DFT-HSE06 run on Na₂CaTa₂Nb₂O₈ (space group P2/m) finished: calculated bandgap energy = 2.1 eV
DFT-HSE06 run on HgGa₂Se₂ (space group P6̄m2) finished: calculated bandgap energy = 1.9 eV
DFT-PBEsol run on PrCr2Si2C (space group P4/mmm) (remark: 4f levels left out) finished: calculated bandgap energy = 0.0 eV
r2SCAN+rVV10 run on lead thiosilicate (space group Fddd) finished: calculated bandgap energy = 1.7 eV
DFT-HSE06 run on K₂ZnGeS₄ (space group C2/c) finished: calculated bandgap energy = 4.1 eV
r2SCAN+D4 run on (BF₃)(SOClF)(CF₄)₂ (space group P1) finished: calculated bandgap energy = 5.0 eV
r2SCAN+U+rVV10 run on V₃(O₂)F₁₃ (space group C2) finished: calculated bandgap energy = 1.3 eV
DFT-HSE06 run on Hg₅S₄O₁₄ (space group P1̄) finished: calculated bandgap energy = 1.5 eV
DFT-r2SCAN run on terbium metaborate (space group P1) (remark: 4f levels left out) finished: calculated bandgap energy = 5.8 eV
DFT-HSE06 run on SrCr₂O₄ (space group Pnma) finished: calculated bandgap energy = 4.5 eV
DFT-HSE06 run on ScInMoO6 (space group Pnc2) finished: calculated bandgap energy = 3.2 eV
DFT-r2SCAN run on CaNiO₃ (space group Cmcm) finished: calculated bandgap energy = 0.5 eV
r2SCAN+rVV10 run on perovskite barium zirconium trisulfide finished: calculated bandgap energy = 1.3 eV; vs experiment: band gap = 1.88 eV (powder, diffuse reflectance)
r2SCAN0 run on K₂Hf₃O₆(O₂) (space group Pmmn) finished: calculated bandgap energy = 5.0 eV
DFT-HSE06 run on NaErO₂ (space group R3̄m) (remark: 4f levels left out) finished: calculated bandgap energy = 5.9 eV
G0W0 with spin-orbit coupling run on CuPt-ordered Ga2AsP (space group R3m) finished: calculated bandgap energy = 1.9 eV; vs experiment: GaP0.5As0.5 (alloy, F-43m): band gap = 2.05 eV
r2SCANh run on InAl₂As₃ (space group Cmc2₁) finished: calculated bandgap energy = 2.3 eV
HSE06+D3 run on GaSbCl₆ (space group P2₁/c) finished: calculated bandgap energy = 4.8 eV
DFT-r2SCAN run on Sr2LaAlGe2O9 (space group Cmcm) finished: calculated bandgap energy = 4.0 eV
DFT-HSE06 run on RbPrO₂ (space group R3̄m) (remark: 4f levels left out) finished: calculated bandgap energy = 4.8 eV
r2SCAN+rVV10 run on CdAlSbTe (space group Pmn21) finished: calculated bandgap energy = 1.5 eV
r2SCAN+rVV10 run on CsK2P (space group Fm-3m) finished: calculated bandgap energy = 1.8 eV
DFT-HSE06 run on hafnium titanate (space group C2/c) finished: calculated bandgap energy = 4.8 eV; vs experiment: HfTiO4 (orthorhombic, Pbcn): optical gap = 3.42 eV (film, annealed, indirect allowed transition, XPS Hf:Ti 0.38:0.62, optical absorption)
DFT-HSE06 run on NaGaSnP2 (space group P63mc) finished: calculated bandgap energy = 1.2 eV